{"compound": "Si5GeN8", "space_group": "Pm", "system": "-3% biaxial strain in the (001) plane", "method": "PET-MAD-S 1.6 (machine-learned potential)", "mean atomic volume [Å^3/atom]": 10.3}
{"compound": "cubic potassium bismuthide", "experiment": "K3Bi (P63/mmc): volume = 45.17 Å³/atom (diffraction)", "method": "SCAN", "mean atomic volume [Å^3/atom]": 38.8}
{"compound": "As2CoFe", "space_group": "Pmn21, orthorhombic", "system": "-1.2% biaxial strain parallel to (001)", "method": "DFT (PBEsol)", "mean atomic volume [Å^3/atom]": 12.6}
{"compound": "O6Si2Ti", "space_group": "C222, orthorhombic", "method": "rigid-ion Morse (force field)", "mean atomic volume [Å^3/atom]": 15.5}
{"compound": "Mn2FeNi9", "space_group": "Cmmm", "system": "-1% biaxial strain in the (001) plane", "method": "DFT (PBEsol)", "mean atomic volume [Å^3/atom]": 10.6}
{"compound": "ordered Sc0.5Al0.5N", "space_group": "R-3m, rhombohedral", "method": "DFT (PBE)", "mean atomic volume [Å^3/atom]": 10.0}
{"compound": "GaLi2Mn3O8", "space_group": "R-3m, rhombohedral", "method": "SevenNet-l3i5 (machine-learned potential)", "mean atomic volume [Å^3/atom]": 10.5}
{"compound": "RuNi3Ge3Si", "space_group": "Pm", "system": "+2.4% biaxial strain in the (001) plane", "method": "DFT (PBEsol)", "mean atomic volume [Å^3/atom]": 13.5}
{"compound": "IrPdPt2Si4", "space_group": "Pm, monoclinic", "system": "uniaxially strained by -1.5% along [010]", "method": "DFT (PBEsol)", "mean atomic volume [Å^3/atom]": 14.5}
{"compound": "Li8O6V", "space_group": "R-3, rhombohedral", "method": "CHGNet 0.3.0 (machine-learned potential)", "mean atomic volume [Å^3/atom]": 8.5}
{"compound": "alpha-iron", "system": "at a pressure of 4 GPa", "experiment": "Fe (Im-3m) at ambient pressure: volume = 11.73 Å³/atom (diffraction)", "method": "DFT (PBE)", "mean atomic volume [Å^3/atom]": 11.2}
{"compound": "cubic strontium ferrate(IV)", "system": "non-spin-polarized", "method": "DFT (PBEsol)", "mean atomic volume [Å^3/atom]": 10.6}
{"compound": "SSb2SeTe", "space_group": "R3m, rhombohedral", "system": "+0.75% biaxial strain parallel to (0001)", "method": "rVV10", "mean atomic volume [Å^3/atom]": 29.0}
{"compound": "ordered Sn0.5Ge0.25Si0.25", "space_group": "Pmm2, orthorhombic", "system": "uniaxially strained by +0.5% along [001]", "method": "DFT (PBE)", "mean atomic volume [Å^3/atom]": 28.9}
{"compound": "AlIn3N6Y2", "space_group": "Pmm2, orthorhombic", "system": "at a pressure of 4 GPa", "method": "DFT (PBEsol)", "mean atomic volume [Å^3/atom]": 12.3}
{"compound": "Mg2HgSeTe2", "space_group": "I-4m2", "system": "+3.6% biaxial strain in the (001) plane", "method": "PET-MAD-S 1.6 (machine-learned potential)", "mean atomic volume [Å^3/atom]": 32.3}
{"compound": "titanium dioxide", "space_group": "P3121, trigonal", "system": "uniaxially strained by +0.75% along [0001]", "experiment": "unstrained TiO2 (P42/mnm): volume = 10.40 Å³/atom (diffraction)", "method": "DFT (PBE)", "mean atomic volume [Å^3/atom]": 20.1}
{"compound": "Be3BiP", "space_group": "Pmm2, orthorhombic", "method": "PET-OMat-S (machine-learned potential)", "mean atomic volume [Å^3/atom]": 16.6}
{"compound": "boron nitride", "space_group": "P-6m2, hexagonal", "system": "optimized from the WC prototype", "experiment": "BN (F-43m): volume = 5.91 Å³/atom (diffraction)", "method": "GFN1-xTB (tight binding)", "mean atomic volume [Å^3/atom]": 6.1}
{"compound": "10H-zinc sulfide", "system": "+1% biaxial strain parallel to (0001)", "experiment": "unstrained ZnS (10-layer polytype, P63mc): volume = 19.76 Å³/atom (diffraction)", "method": "PET-MAD-S 1.6+D3(BJ) (machine-learned potential)", "mean atomic volume [Å^3/atom]": 19.5}
{"compound": "ordered Sc0.5In0.5N", "space_group": "R-3m, rhombohedral", "method": "DFT (PBE)", "mean atomic volume [Å^3/atom]": 12.3}
{"compound": "Ru3Rh", "space_group": "Pm-3m", "method": "DFT (PBE)", "mean atomic volume [Å^3/atom]": 13.9}
{"compound": "HfO8Si2Zr", "space_group": "I-4m2, tetragonal", "system": "+0.8% biaxial strain parallel to (001)", "method": "PET-MAD-S 1.6 (machine-learned potential)", "mean atomic volume [Å^3/atom]": 11.0}
{"compound": "Al2As3Ga", "space_group": "P3m1, trigonal", "method": "DFT (PBEsol)", "mean atomic volume [Å^3/atom]": 22.9}
{"compound": "CdHgSTe", "space_group": "Pmm2, orthorhombic", "system": "+0.5% biaxial strain parallel to (001)", "method": "PET-MAD-S 1.6 (machine-learned potential)", "mean atomic volume [Å^3/atom]": 30.3}
{"compound": "wurtzite aluminum antimonide", "space_group": "P63mc, hexagonal", "system": "-2.4% biaxial strain parallel to (11-20)", "experiment": "unstrained AlSb (F-43m): volume = 28.86 Å³/atom (diffraction)", "method": "DFT (PBE)", "mean atomic volume [Å^3/atom]": 29.3}
{"compound": "AlBe", "space_group": "P-6m2, hexagonal", "system": "at a pressure of 4 GPa", "method": "SevenNet-0 (machine-learned potential)", "mean atomic volume [Å^3/atom]": 12.4}
{"compound": "Hf2O6PbSr", "space_group": "P4/mmm, tetragonal", "method": "DFT (PBE)", "mean atomic volume [Å^3/atom]": 14.2}
{"compound": "ordered Sc0.75Al0.25N", "space_group": "C2/m, monoclinic", "method": "DFT (r2SCAN)", "mean atomic volume [Å^3/atom]": 10.7}
{"compound": "AlCu3In2O6", "space_group": "C2/m, monoclinic", "system": "at a pressure of 12 GPa", "method": "AM05", "mean atomic volume [Å^3/atom]": 11.6}
{"compound": "cubic potassium hexabromoplatinate(IV)", "experiment": "volume = 30.80 Å³/atom (diffraction)", "method": "DFT (PBE)", "mean atomic volume [Å^3/atom]": 32.8}
{"compound": "yttrium tantalate", "space_group": "Cmc21, orthorhombic", "system": "at a pressure of 10 GPa", "experiment": "YTaO4 (P2/c) at ambient pressure: volume = 12.21 Å³/atom (diffraction)", "method": "DFT (r2SCAN)", "mean atomic volume [Å^3/atom]": 12.2}